PET-OMAD-S+D3(BJ) (machine-learned potential) run on As2SSe2 in C2/m finished: min. optical phonon freq. at Γ (imag. as negative) = 61.74 1/cm
r2SCAN+SOC run on IrCuAl2 in Cmme, at 1.5 GPa finished: density of states within about 0.2 eV of the Fermi energy = 0.076 states/eV per atom
DFT-r2SCAN run on SnSi2O6 in C222, (001)-plane biaxial strain: +1.2% finished: mean atomic volume = 16 Å³ per atom
WC run on Fe4PtPd in F-43m, spins parallel finished: computed band gap = 0.0 eV
SevenNet-0 (machine-learned potential) run on NbCrMo4 in Cmmm (remark: without LO-TO splitting) finished: top zone-centre optical mode = 209 1/cm
SOGGA11 run on intermetallic Zr2AgNi3In2 in P-4m2, [001] axis strained by +3%, remaining dimensions unchanged finished: density of states within about 0.2 eV of the Fermi energy = 0.749 states/eV per atom, E(ε) − E(0) = 4.744 meV atom⁻¹, axial stress under uniaxial loading (tensile positive) = 3.740 GPa
CAM-B3LYP run on C6H16ClN in P31c, pressure: 1.5 GPa finished: computed minimum vertical band gap = 10.84 eV
PBEsol+DMFT run on intermetallic TiCoNi2 in P4/mmm finished: maximum long-time d-shell magnetic moment in the paramagnetic phase = 0.306 μ_B, max. d-shell μ_inst = 1.614 μ_B, quasiparticle mass enhancement = 1.556
DFT-r2SCAN run on strontium magnesium phosphide (SrMg2P2) in I4/mmm, using the BaMg2P2 cell parameters finished: electron effective mass m* = 0.31 m_0
DFT-PBEsol run on Sc2HfO in P63/mmc finished: computed band gap = 0.0 eV
PET-OMat-S (machine-learned potential) run on Ca2LaPt2PdSn3 in Amm2 finished: Hill shear modulus = 33.39 GPa, Young's modulus (Voigt–Reuss–Hill average) = 87.69 GPa, νH = 0.313, polycrystalline P-wave velocity = 3.794 km/s, shear sound speed (polycrystalline) = 1.980 km/s, elastic-constant Debye temperature TD = 231.2 K
DSH run on tetragonal zinc orthotitanate, (001)-plane biaxial strain: +1.5% finished: computed minimum vertical band gap = 5.410 eV [measured: unstrained Zn2TiO4 (cubic inverse spinel, Fd-3m): optical gap 3.44 eV (direct Tauc plot, phase assigned within multiphase powder, diffuse reflectance Tauc plot)]
DFT-r2SCAN run on intermetallic PtCuGaZn in F-43m finished: crystallographic density Dx = 11.90 g/cm³, average nearest-neighbor distance = 2.613 Å, lattice parameter a = 6.034 Å, average distance from the Zn site to its 8 nearest neighbors = 2.613 Å
PET-MAD-S 1.6 (machine-learned potential) run on potassium aluminum selenide (KAlSe2) in I4/mcm finished: Hill shear modulus = 19.28 GPa, Young's modulus (Voigt–Reuss–Hill average) = 46.97 GPa, C11 = 47.32 GPa, C12 = 15.27 GPa, C13 = 9.93 GPa, C33 = 92.52 GPa
DFT-HSE06 run on intermetallic CaGaSn in P6_3/mmc (remark: doubtful) finished: density of states within about 0.4 eV of the Fermi energy = 0.115 states/eV per atom
GFN1-xTB (tight binding) run on silicon in C2/m, (010)-plane biaxial strain: +2.4% (remark: doubtful) finished: electron effective mass m* = 0.48 m_0 [measured: unstrained Si (Fd-3m): electron mass 0.26 mₑ (a conductivity mass)]